Cs2V2O6·H2O (Pbcm): calculated and measured properties

Volume. Calculations give 18.03 Å³/atom with r²SCAN. Experiment gives 18.03 Å³/atom (diffraction).